When HgS (space group P42/mnm) is calculated with PBEsol, the atomic volume is 27 Å^3/atom. Experiment gives HgS (F-43m) a volume of 25.05 Å³/atom (diffraction).
We ran MS1 on Ca2PF (space group Pmmn) (+2% biaxial strain in the (001) plane) and found that its atomic volume is 22 Å^3/atom.
We ran rSCAN on ordered In0.75Ga0.25Sb (space group Pm) (remark: doubtful: it includes the strain energy of another functional's geometry) and found that its E_form is -0.2 eV/atom.
We ran rev-vdW-DF2 on 1T-HfSe2 (space group P-3m1) and found that its atomic volume is 25 Å^3/atom.
When N3 Ru1 W2 (space group R32) is calculated with SCAN (remark: doubtful: it includes the strain energy of another functional's geometry), the E_form is 0.1 eV/atom.
We ran LDA on WC-type NbN (space group P-6m2) (-2% biaxial strain in the (10-10) plane) and found that its electronic density of states near the Fermi level (within about 0.2 eV) is 0.131 states/eV per atom, its direction-averaged Drude plasma frequency is 2.113 eV, its ⟨ρλ⟩ (orientational average) is 44.03 10⁻¹⁶ Ω m², its E(ε) − E(0) is 21.32 meV per atom and its mean biaxial stress (tension positive) is -16.37 GPa. In experiments on NbN (Fm-3m), the plasma energy is 10.6 eV (film, ellipsometry).
When Nb3Te (space group Pm-3n) is calculated with SevenNet-l3i5 (machine-learned potential), the atomic volume is 19 Å^3/atom.
We ran PBEsol+D3(BJ) on ordered AlSb0.5As0.5 (space group P-4m2) (2/2 superlattice) (remark: doubtful: it includes the strain energy of another functional's geometry) and found that its E_form is -0.2 eV/atom.
We ran r2SCAN on B2 Nb1 (space group R-3m) and found that its density is 6.001 g/cm^3, its mean nearest-neighbour (NN) spacing is 1.998 Å, its lattice constant a is 3.014 Å, its c-axis length is 12.09 Å and its mean distance between the niobium site and the 8 closest atoms is 2.411 Å. Experiment gives B2 Nb1 (ε, hexagonal, P6/mmm) a density of 7 g/cm³ (theoretical density from lattice).
We ran PET-MAD-S 1.6 (machine-learned potential) on ordered Mg0.5Hg0.5Te (space group Pmn21) (at 4 GPa) and found that its lowest optical phonon frequency at Γ (imaginary shown as negative) is 13.88 1/cm.
When Be2Zn2S3Se (space group Pm) is calculated with PBEsol, the atomic volume is 17 Å^3/atom.
We ran EAM (force field) on Ag1 Mo1 Pt2 (space group P4/mmm) and found that its isotropic shear modulus μ (Hill approximation) is 40.53 GPa, its E_Hill is 111.9 GPa, its elastic stiffness c11 is 257.1 GPa, its elastic stiffness c12 is 101.0 GPa, its elastic stiffness c13 is 133.5 GPa and its elastic stiffness c33 is 171.7 GPa.
We ran PBEsol on ordered Cd0.4Hg0.4Zn0.2Se (space group R3m) ((10-10) plane strained biaxially by +2.4%) and found that its E(ε) − E(0) is 7.034 meV per atom and its mean biaxial stress (tension positive) is 1.738 GPa.
When KScZr2O6 (space group Imm2) is calculated with SevenNet-0 (machine-learned potential), the lowest optical phonon frequency at Γ (imaginary shown as negative) is -52.37 1/cm.
When BeHgSn2As4 (space group I-4) is calculated with AK13, the electron effective mass is 0.05 m_e.
When Br4 I2 In1 Mg1 Tl1 (space group C2) is calculated with HSE06, the calculated electronic band gap is 3.0 eV.